We ran HSE06@PBE on the (110) facet of InGa₂P₃ in Cmc2₁ (7.8 Å thick film) and found that its ionization potential (IP) is 5.86 eV.
When a sheet of Sb₂Se₂Te in R3m (1 layer thick) is calculated with rev-vdW-DF2 (remark: doubtful), the ionization potential (IP) is 5.69 eV.
When the (110) facet of zincblende InP (10.5 Å thick film) is calculated with PBE0@PBE, the ionization potential (IP) is 5.92 eV. In the lab, it shows an ionisation energy of 5.69 eV ((110) face, photothreshold).
When a sheet of GeC in P63/mmc (4 layers) is calculated with rev-vdW-DF2, the ionization potential (IP) is 5.14 eV.
When the (112̄0) facet of InGaBAs₃ in P3m1 (5.9 Å thick film) is calculated with DFT-LDA, the ionization potential (IP) is 4.95 eV.
We ran DFT (PBEsol) on Cd replacing Al (Cd_Al) in a sheet of MgAl₂H₈ (1/8 substitution) (remark: doubtful) and found that its ionization potential (IP) is 7.21 eV.
We ran HSE06@PBE on the (001) surface of β-Ga2O3 in C2/m (11.3 Å film) and found that its ionization potential (IP) is 8.17 eV.
When the (001) facet of Cs₂CdF₄ in I4/mmm (7.4 Å thick film) is calculated with DFT (PBE), the ionization potential (IP) is 5.39 eV.
We ran DFT (PBEsol) on the (0001) facet of Sr₃GaN₃ in P6₃/m (10.7 Å thick film) and found that its ionization potential (IP) is 3.51 eV.
We ran optB88-vdW on a sheet of GaTe in R3m (2 layers thick) and found that its ionization potential (IP) is 5.11 eV. In experiments on GaTe (C2/m), the ionisation energy is 4.95 eV.
When the (110) facet of rocksalt NaCl in Fm3̄m (4.0 Å thick film) is calculated with PBE+D3(BJ), the ionization potential (IP) is 6.55 eV. Measurements on NaCl (Fm-3m) find an ionisation energy of 9 eV.
When the (110) facet of MgCdTe₂ in I4̄2d (4.6 Å thick film) is calculated with DFT-LDA, the ionization potential (IP) is 5.84 eV.
We ran DFT-LDA on the (110) facet of rocksalt BaS in Fm3̄m (4.4 Å thick film) and found that its ionization potential (IP) is 4.21 eV. Measurements on BaS (cubic, Fm-3m) find an ionisation energy of 4.9 eV (298 K, photoelectric threshold).
When the (110) surface of zinc-blende ZnSe in F-43m (10.0 Å film) is calculated with DFT (PBE), the ionization potential (IP) is 5.70 eV. Experiment gives it an ionisation energy of 6.82 eV ((110) face).
We ran HSE06@PBE on the (010) facet of CdHg₂ZnS₄ in Cm (6.2 Å thick film) and found that its ionization potential (IP) is 6.47 eV.
When a (110) film of BN (around 9 Å in thickness) is calculated with DFT (PBEsol), the ionization potential (IP) is 6.70 eV.
When a sheet of Sb₂Se₃ in Pnma (2 layers thick) is calculated with PBE+D3, the ionization potential (IP) is 5.11 eV. In the lab, Sb2Se3 (orthorhombic, Pbnm setting, Pnma) shows an ionisation energy of 5.13 eV ((100) face, XPS valence band edge and secondary electron cut-off).
We ran HSE06 hybrid DFT on the (100) surface of Hg2ZnTeS2 in Imm2 (6.4 Å film) and found that its ionization potential (IP) is 6.07 eV.
When a sheet of W2S3Se in Cm (2 layers) is calculated with HSE06@PBE (remark: doubtful), the ionization potential (IP) is 5.73 eV.
When a sheet of Bi₂Sb₂SeSTe₄ is calculated with DFT (PBEsol) (remark: doubtful), the ionization potential (IP) is 5.78 eV.
We ran HSE06@PBE on a sheet of Ga₂SeS in P3m1 (3 layers thick) (remark: doubtful) and found that its ionization potential (IP) is 5.56 eV.
When the (100) facet of o-HfO₂ in Pca2₁ (7.9 Å thick film) is calculated with HSE06@PBE, the ionization potential (IP) is 8.33 eV.
When the (110) facet of stishovite (SiO₂) (14.8 Å thick film) is calculated with SCAN, the ionization potential (IP) is 8.28 eV. Experiment gives SiO2 (amorphous) an ionisation energy of 9.4 eV.
When the (010) surface of SnSi2Ge3 in Imm2 (12.1 Å film, hydrogen-capped) is calculated with HSE06@PBE, the ionization potential (IP) is 4.48 eV.
We ran HSE06@PBE on the (100) facet of HfZrO₄ in I4̄m2 (8.0 Å thick film) and found that its ionization potential (IP) is 7.95 eV.
We ran PBE+D3 on a neutral Te monovacancy (V_Te) (site 5 of 6) in a sheet of Bi₃SbTe₆ (supercell of 20 atoms) (remark: doubtful) and found that its ionization potential (IP) is 4.74 eV.
When the (110) surface of HfSiO4 in F-43m (11.6 Å film) is calculated with HSE06@PBE, the ionization potential (IP) is 6.80 eV.
When a sheet of Mo₂S₃Se in P2/m (1 layer thick) is calculated with DFT-LDA (remark: doubtful), the ionization potential (IP) is 5.63 eV.
When a sheet of 3R-MoSe₂ (4 layers thick) is calculated with r2SCAN+rVV10 (remark: doubtful), the ionization potential (IP) is 4.98 eV.
When a sheet of BP is calculated with r2SCANh, the ionization potential (IP) is 5.48 eV.
We ran DFT (PBEsol) on the (100) facet of NaAgO₂ in C2/m (11.2 Å thick film) and found that its ionization potential (IP) is 5.53 eV.
When the (010) facet of LiBC₅ in Amm2 (7.6 Å thick film) is calculated with DFT (PBE), the ionization potential (IP) is 5.27 eV.